At the r²SCAN+rVV10 level, rhombohedral CdAl4Sb4S (space group R3m) shows a theoretical largest E_g near the Fermi energy of 0.966 eV and a theoretical energy gap between occupied and unoccupied states of 0.966 eV.
According to PBEsol0, O_{i}[0] in triclinic InAl5P2Sb4 (space group P1) (36-atom cell) has a theoretical largest E_g near the Fermi energy of 1.894 eV and a theoretical energy gap between occupied and unoccupied states of 1.894 eV.
According to r²SCANh, orthorhombic scandium orthotantalate (ScTaO4) (space group Pmn21) has a theoretical largest E_g near the Fermi energy of 5.581 eV and a theoretical energy gap between occupied and unoccupied states of 5.581 eV.
According to r²SCAN+rVV10, triclinic molybdenum(VI) nitride trichloride (MoNCl3) (space group P-1) has a theoretical largest E_g near the Fermi energy of 1.870 eV and a theoretical energy gap between occupied and unoccupied states of 1.870 eV.
According to HSE06, V_{N}[0] (next to 3 Al, 2 Ga and 1 In) in monoclinic InGaAl2N4 (space group C2/m) (32-atom cell) has a theoretical largest E_g near the Fermi energy of 2.325 eV and a theoretical energy gap between occupied and unoccupied states of 0.000 eV.
Experiment gives undoped Gd2O3 (Ia-3) a band gap of 5.3 eV (approximate). At the B1WC level, Hf_{Gd} in hexagonal gadolinium(III) oxide (space group P-3m1) (1 in 12) shows a theoretical largest E_g near the Fermi energy of 4.602 eV and a theoretical energy gap between occupied and unoccupied states of 0.000 eV.
According to HSE06, In_{Zn} in monoclinic Cd3ZnS3Se (space group Cm) (1 in 4) has a theoretical largest E_g near the Fermi energy of 1.571 eV and a theoretical energy gap between occupied and unoccupied states of 0.000 eV.
According to r²SCAN50, P_{As} in rhombohedral RbK2Cu3As2 (space group R-3m) (1 in 8) has a theoretical largest E_g near the Fermi energy of 4.322 eV and a theoretical energy gap between occupied and unoccupied states of 4.322 eV.
Experimentally, undoped BaTiO3 (tetragonal perovskite) has a band gap of 3.2 eV (approximate value). According to PBEsol, Ca substituting for Ba in BaTiO3 (space group Amm2) (1 in 8) has a theoretical largest E_g near the Fermi energy of 2.159 eV and a theoretical energy gap between occupied and unoccupied states of 2.159 eV.
According to rev-vdW-DF2, monoclinic mercurous sulphate (Hg2SO4) (space group P2/c) has a theoretical largest E_g near the Fermi energy of 1.843 eV and a theoretical energy gap between occupied and unoccupied states of 1.843 eV.
At the PBEsol0 level, Zn_{i}[0] in trigonal Cd3Zn5S4Se4 (space group P3m1) (48-atom cell) (remark: doubtful) shows a theoretical largest E_g near the Fermi energy of 1.422 eV.
According to M08-SO, a neutral Sb-on-P antisite in Al4P2AsSb (space group Amm2) (48-atom cell) has a theoretical largest E_g near the Fermi energy of 2.859 eV and a theoretical energy gap between occupied and unoccupied states of 2.859 eV.
At the HSE06 level, Sb_{Te} in a sheet of Ti2TeSe6 (1 in 5) (remark: doubtful) shows a theoretical largest E_g near the Fermi energy of 0.558 eV and a theoretical energy gap between occupied and unoccupied states of 0.000 eV.
According to HSE06, Se substituting for O (site 4 of 4) in La2ZnO4 (space group P-1) (1 in 16) has a theoretical largest E_g near the Fermi energy of 4.038 eV and a theoretical energy gap between occupied and unoccupied states of 4.038 eV.
At the HSE06 level, Cu_{Ni} in hexagonal barium nickel trioxide (BaNiO3) (space group P63mc) (1 in 6) (remark: doubtful) shows a theoretical largest E_g near the Fermi energy of 1.081 eV.
According to HSE06, Gd2Nb2PO7 (space group P1) (close pair) has a theoretical largest E_g near the Fermi energy of 1.877 eV, a theoretical energy gap between occupied and unoccupied states of 1.877 eV, a total spin magnetic moment of the cell of 28 μ_B and a largest single-site spin moment (m_max) of 6.848 μ_B.
At the PBEsol+D3 level, In_{Ga} (site 4 of 7) in rhombohedral Ga7AlP2As6 (space group R3m) (1 in 21) shows a theoretical largest E_g near the Fermi energy of 0.779 eV and a theoretical energy gap between occupied and unoccupied states of 0.779 eV.
According to sX-LDA, rhombohedral Cd3ZnSe3Te (space group R3m) has a theoretical largest E_g near the Fermi energy of 1.219 eV and a theoretical energy gap between occupied and unoccupied states of 1.219 eV.
Experimentally, undoped MgSiO3 (enstatite, Pbca) has a band gap of 8.8 eV (300 K, normal-incidence specular reflectance). According to AM05, Fe_{Si} in magnesium metasilicate ilmenite (25% Fe) (remark: doubtful: the result may owe much to the strain of another method's geometry) has a theoretical largest E_g near the Fermi energy of 2.271 eV and a theoretical energy gap between occupied and unoccupied states of 0.000 eV.
According to DD-r²SCANH, rhombohedral CrGaB2O6 (space group R-3) has a theoretical largest E_g near the Fermi energy of 6.013 eV, a theoretical energy gap between occupied and unoccupied states of 6.013 eV and a largest single-site spin moment (m_max) of 2.914 μ_B.
At the r²SCANh level, K2NiF4-type C2S shows a theoretical largest E_g near the Fermi energy of 5.867 eV and a theoretical energy gap between occupied and unoccupied states of 5.867 eV.
Experimentally, undoped CdZnSe2 (alloy, F-43m) has a band gap of 2.1 eV (experimental value quoted from Adachi's 2009 compilation). According to DD-r²SCANH, S substituting for Se in CdZnSe2 (space group I-42d) (1 in 16) has a theoretical largest E_g near the Fermi energy of 2.255 eV and a theoretical energy gap between occupied and unoccupied states of 2.255 eV.
According to HSE06, scheelite strontium tungsten oxide has a theoretical largest E_g near the Fermi energy of 5.953 eV and a theoretical energy gap between occupied and unoccupied states of 5.953 eV.
At the HSE06 level, P_{Te} (next to 5 La and 1 Te) in monoclinic La3NTe3 (space group C2/m) (16.7% P) shows a theoretical largest E_g near the Fermi energy of 0.971 eV, a theoretical energy gap between occupied and unoccupied states of 0.971 eV, a total spin magnetic moment of the cell of 1 μ_B and a largest single-site spin moment (m_max) of 0.378 μ_B.